Calculated properties

Compound, Symmetry, System, Theory, Result, experimental value
Ag2S4SiZn, #7, -, HSEsol, heat of formation -0.6 eV atom⁻¹, -
Bi2CoGd6, #189, -, DFT (r2SCAN), magnetic moment per atom 5.3 μB/atom, -
BeGaBS4, I-4, -, HSEsol, calculated Eg^dir 3.65 eV; calculated density 3.13 g cm⁻³, -
Rh8Zn, I4/mmm, -, DFT (r2SCAN), largest local moment 0.52 μ_B; μ0M 0.34 T; unsigned degree of spin polarisation at EF 3 %; E(lowest non-FM order) − E(FM) 6 meV per magnetic atom, -
Ge2LaRh3, #191, -, DFT (r2SCAN), calculated density 9.38 g cm⁻³; atomisation energy per atom 5.56 eV atom⁻¹; DOS at EF 0.25 per eV per atom, -
P4Th3, #220, -, DFT (r2SCAN), calculated density 8.35 g cm⁻³; signed distance to the hull of all other phases (positive above) -97 meV atom⁻¹; atomisation energy per atom 6.11 eV atom⁻¹, "density 8.44 g/cm³ (cubic, 298 K)"
Mn5O8, #166, -, r2SCAN+U, atomic volume 11 Å3/atom, Mn5O8 (C2/m): volume 10.42 Å³/atom (diffraction)
Bi2S3, #62, -, DFT-PBEsol, heat of formation -0.4 eV atom⁻¹, "formation enthalpy -143 kJ/mol, or -0.296 eV/atom (298 K)"
AgCsP2S6, #5, -, hybrid DFT (HSE06), calculated Eg^dir 3.23 eV, -
CdCl6Ti2, #5, -, r2SCAN+U+rVV10, largest local moment 1.50 μ_B; μ0M 0.00 T, -
BaCaFeO6Ru, #146, -, DFT (r2SCAN), magnetic moment per atom 0.0 μB/atom, -
La2NCl3, Ibam, -, hybrid DFT (HSE06), heat of formation -2.4 eV atom⁻¹, -
Al4Fe5, #139, non-spin-polarized, DFT (r2SCAN), calculated density 5.99 g cm⁻³; atomisation energy per atom 3.93 eV atom⁻¹; DOS at EF 0.988 per eV per atom, -
spinel CrMn2O4, #227, -, r2SCAN+U, magnetic moment per atom 0.3 μB/atom, CrMn2O4 (spinel): saturation moment per atom 0.154 μB
Ba2Pt, #164, -, r2SCAN+rVV10, heat of formation -0.7 eV atom⁻¹, -
Cl3I3O7S2, #1, -, hybrid DFT (HSE06), calculated Eg^dir 2.59 eV, -
MnCrO2(OH)2, Cc, -, r2SCAN+U, calculated density 4.44 g cm⁻³; signed distance to the hull of all other phases (positive above) 18 meV atom⁻¹, -
CoF6Li6O, #139, -, r2SCAN+U, calculated density 3.26 g cm⁻³; signed distance to the hull of all other phases (positive above) 29 meV atom⁻¹, -
B2GeMo2, #63, -, DFT (r2SCAN), heat of formation -0.3 eV atom⁻¹, -
H2MnO4Si, #4, -, DFT-PBE, atomic volume 13 Å3/atom, -
Ge2Se2Th3, #43, -, r2SCAN+rVV10, calculated density 9.38 g cm⁻³; atomisation energy per atom 6.04 eV atom⁻¹; DOS at EF 0.062 per eV per atom, -
Mn2O3, #15, -, r2SCAN+U+rVV10, largest local moment 3.26 μ_B; μ0M 0.00 T; E(lowest non-FM order) − E(FM) -61.7 meV per magnetic atom, "Mn2O3 (Pbca): ordered moment 3.1 μB (for Mn, 2 K, neutron powder diffraction)"
tetragonal BaCoS2, -, "double counting: following, kelvin: 600", "PBEsol+DMFT at 600 K, paramagnetic", energy gap from paramagnetic DMFT 1.5 eV; largest long-lived local moment of the paramagnet along a single axis from dynamical mean-field theory 2.7 μ_B; largest single-axis instantaneous local moment from dynamical mean-field theory 2.80 μ_B, -
KO6Si2Yb, #15, -, DFT (r2SCAN), magnetic moment per atom 0.0 μB/atom, -